{"compound": "Ni11Ge2Te4", "space_group": "P4mm", "system": "+1% biaxial strain in the (001) plane", "method": "rVV10", "average volume per atom [Å^3/atom]": 16.1}
{"compound": "In5N2P3", "space_group": "#44", "system": "-1.5% uniaxial strain along [100]", "method": "PBEsol", "average volume per atom [Å^3/atom]": 20.7}
{"compound": "VMoO5", "space_group": "#85", "method": "PET-OMat-S (machine-learned potential)", "average volume per atom [Å^3/atom]": 14.7, "experimental value": "volume 13.30 Å³/atom (diffraction)"}
{"compound": "InAl2GaO6", "space_group": "#146", "system": "+3% biaxial strain in the (0001) plane", "method": "r²SCAN", "average volume per atom [Å^3/atom]": 10.1}
{"compound": "Sr2SeSO2", "space_group": "#160", "method": "PBEsol", "average volume per atom [Å^3/atom]": 21.3}
{"compound": "Cr4ZnSiC2", "space_group": "P-6m2", "method": "PBEsol", "average volume per atom [Å^3/atom]": 10.5}
{"compound": "zircon-type LaPO4", "method": "PET-OMAD-S (machine-learned potential)", "average volume per atom [Å^3/atom]": 13.9, "experimental value": "LaPO4 (P21/c): volume 12.79 Å³/atom (diffraction)"}
{"compound": "half-Heusler LiZnAs", "space_group": "#216", "method": "revPBE", "average volume per atom [Å^3/atom]": 18.3}
{"compound": "Ba2SbF", "space_group": "#123", "method": "RPBE", "average volume per atom [Å^3/atom]": 36.2}
{"compound": "cotunnite (PbCl2)", "space_group": "Pnma", "system": "+0.75% biaxial strain in the (010) plane", "method": "r²SCAN", "average volume per atom [Å^3/atom]": 26.8, "experimental value": "unstrained PbCl2 (Pnma): volume 25.91 Å³/atom (diffraction)"}
{"compound": "NbRh3", "space_group": "Pm-3m", "method": "PBEsol", "average volume per atom [Å^3/atom]": 14.2, "experimental value": "volume 14.34 Å³/atom (diffraction)"}
{"compound": "Co8SiGe3", "space_group": "#187", "system": "at 2.5 GPa", "method": "CHGNet 0.3.0 (machine-learned potential)", "average volume per atom [Å^3/atom]": 11.2}
{"compound": "CaSrSn2O6", "space_group": "#123", "method": "PBEsol", "average volume per atom [Å^3/atom]": 13.2}
{"compound": "Ti3HfCN3", "space_group": "#38", "system": "+1.5% biaxial strain in the (100) plane", "method": "PBE", "average volume per atom [Å^3/atom]": 10.6}
{"compound": "In2GaAlP4", "space_group": "#6", "method": "PET-OMAD-S (machine-learned potential)", "average volume per atom [Å^3/atom]": 22.7}
{"compound": "fluorite-type CuAl2", "method": "PBEsol", "average volume per atom [Å^3/atom]": 15.6, "experimental value": "CuAl2 (I4/mcm): volume 14.96 Å³/atom (diffraction)"}
{"compound": "Pb2Si4C3Ge3", "space_group": "#156", "method": "rev-vdW-DF2", "average volume per atom [Å^3/atom]": 18.0}
{"compound": "PdPt3", "space_group": "Pm-3m", "method": "PBEsol", "average volume per atom [Å^3/atom]": 14.9}
{"compound": "Cd3ZnS4", "space_group": "#8", "system": "-2.4% uniaxial strain along [100]", "method": "PBEsol", "average volume per atom [Å^3/atom]": 23.0}
{"compound": "CGeSi14", "space_group": "P-42m", "method": "PET-OMAD-S (machine-learned potential)", "average volume per atom [Å^3/atom]": 18.7}
{"compound": "CdSiAsCl", "space_group": "#156", "system": "at 2 GPa", "method": "rev-vdW-DF2", "average volume per atom [Å^3/atom]": 24.4}
{"compound": "ScAlO3", "space_group": "#161", "system": "at 4 GPa", "method": "LDA", "average volume per atom [Å^3/atom]": 9.2, "experimental value": "ScAlO3 (Pnma) at ambient pressure: volume 9.30 Å³/atom (293 K, diffraction)"}
{"compound": "Tl14Fe2O9", "space_group": "P3", "method": "PBE+U", "average volume per atom [Å^3/atom]": 23.6}
{"compound": "Al2PAs", "space_group": "#160", "system": "+1% biaxial strain in the (0001) plane", "method": "r²SCAN+D3(BJ)", "average volume per atom [Å^3/atom]": 21.8}